Calculated properties

SiO₂ (silica) [Pna2₁], under uniaxial strain of +2.4% in the [001] direction | GGA-PBEsol (remark: doubtful) | directionally averaged hole effective mass (harmonic mean): 3.221 m0
NiFeP₂Br₂ [Pm] | PET-OMat-S (machine-learned potential) | lowest ω_opt(Γ) (< 0 if imaginary): 93.12 1/cm
ZrSiC₂ [P6₃mc] | GGA-PBEsol | cell volume per atom: 13.2 Å³ per atom
yttrium scandium aluminum nitride (YScAlN₃) [P3m1] | PET-MAD-S 1.6 (machine-learned potential) | incompressibility: 189 GPa
Hf₃SiO₈ [C2/m] | GGA-PBE | cell volume per atom: 11.4 Å³ per atom
tantalum vanadium oxide (TaVO₅) [P2/m], at p = 10 GPa | HSE | computed lowest direct bandgap: 2.190 eV
ordered SnSi₁.₅Ge₀.₅C₂ [R3m], (0001) in-plane biaxial strain of +1% | GGA-PBEsol | lattice strain perpendicular to the (0001) planes: -0.361 %
B1 magnesium sulfide, (001) in-plane biaxial strain of +1.5% | BLYP+D3 | energy relative to the unstrained structure: 3.917 meV atom⁻¹ | half-trace of the in-plane stress tensor (compression negative): 2.186 GPa
ordered Sn₀.₂Si₀.₃Ge₀.₅ [R3m], (112̄0) in-plane biaxial strain of -2.25% | GFN1-xTB (tight binding) | energy relative to the unstrained structure: 9.261 meV atom⁻¹ | half-trace of the in-plane stress tensor (compression negative): -2.591 GPa
MnNiGaSn [F-43m] | AM05 | magnetization M: 0.90 μB/atom
PdPt₃GeSi₃ [Pm], (010) in-plane biaxial strain of +1.5% | r²SCAN | computed energy band gap: 0.00 eV
hafnium tantalum carbide (Hf₂Ta₃C₅) [C2/m] | PET-MAD-S 1.6 (machine-learned potential) (remark: without LO-TO splitting) | highest optical phonon frequency at Γ: 613 1/cm
ordered Ta₀.₂₅Nb₀.₇₅C [Pmm2], in the TaNb₃N₄ lattice | GGA-PBEsol | mean nearest-neighbour (NN) spacing: 2.177 Å | mean C-site bond distance (CN = 6): 2.209 Å
ordered Sn₀.₂₅Si₀.₇₅O₂ [P2/m], applied [010]–[100] shear of +1.8% | rigid-ion Morse (force field) | energy relative to the unstrained structure: 0.676 meV atom⁻¹ | shear stress: 1.506 GPa
ZrNbTi2O8 [C222], +2.4% biaxial strain in the (010) plane | GGA-PBE (remark: doubtful) | near-E_F spin polarization: 22.07 % | max. atomic spin moment m_s: 0.127 μ_B
2H-WSSe [P6₃mc], applied [11̄00]–[112̄0] shear of +4.5% | DFT-LDA | computed energy band gap: 0.75 eV; vs experimental value: WSSe (P3m1): optical gap 1.9 eV (film, 1 layer, 0 K, photoluminescence)